First-principles data

1. K2TlInSe4 (I-4): r2SCAN+rVV10 volume per atom 32.1 Å3/atom
2. CaVO2(PO4) (P21/c): DFT-r2SCAN volume per atom 11.8 Å3/atom
3. YRu2Sb2 (I4/mmm): DFT-r2SCAN volume per atom 21.0 Å3/atom
4. MoO3 (P-1): DFT-r2SCAN volume per atom 13.4 Å3/atom [observed: MoO3 (Pnma): volume = 12.68 Å³/atom (diffraction)]
5. Ta5W4Mo (P4/mmm): DFT-r2SCAN volume per atom 16.8 Å3/atom
6. Cs2TlCuBr5 (Cmc21): r2SCAN+U+rVV10 volume per atom 36.0 Å3/atom
7. CsMgZnF6 (Imma): DFT-r2SCAN volume per atom 15.1 Å3/atom
8. C2H2AgClN2S2 (P2_12_12_1): r2SCAN+rVV10 volume per atom 15.0 Å3/atom [observed: volume = 15.69 Å³/atom (294 K, diffraction)]
9. FrGdW2O8 (C2/c): r2SCAN+U volume per atom 14.2 Å3/atom
10. Li3PmTm2Te6 (C2/m): r2SCAN+rVV10 volume per atom 28.3 Å3/atom
11. C10H9BrN4S (P-1): r2SCAN+rVV10 volume per atom 10.9 Å3/atom
12. C20H12N4NiS8 (P-1): r2SCAN+rVV10 volume per atom 12.3 Å3/atom [observed: volume = 13.13 Å³/atom (293 K, diffraction)]
13. Pu5Ir3 (I4/mcm): DFT-r2SCAN volume per atom 22.4 Å3/atom [observed: volume = 21.39 Å³/atom (diffraction)]
14. C17H15NO5 (P-1): r2SCAN+rVV10 volume per atom 9.0 Å3/atom
15. Rb2Er2PaTe6 (C2/m): r2SCAN+rVV10 volume per atom 39.4 Å3/atom
16. Hf4Se5S (C2/m): DFT-r2SCAN volume per atom 22.2 Å3/atom
17. ZrBr4 (P2/c): r2SCAN+rVV10 volume per atom 32.1 Å3/atom
18. Ba2MgFe2B2P4O18 (P1): r2SCAN+U volume per atom 13.4 Å3/atom
19. Mn2B2C10O11Br2 (C2/c): r2SCAN+rVV10 volume per atom 15.7 Å3/atom [observed: volume = 16.70 Å³/atom (173 K, diffraction)]
20. lithium sodium tetraborate (Fdd2): DFT-r2SCAN volume per atom 9.2 Å3/atom
21. Co2(TeO3)Br2 (Pccn): r2SCAN+U+rVV10 volume per atom 19.9 Å3/atom
22. ScSnH (P-6m2): DFT-r2SCAN volume per atom 16.3 Å3/atom
23. Li2SrAsH (Cmcm): DFT-r2SCAN volume per atom 17.2 Å3/atom
24. Sc3Hf3TiN8 (R-3m): DFT-r2SCAN volume per atom 11.8 Å3/atom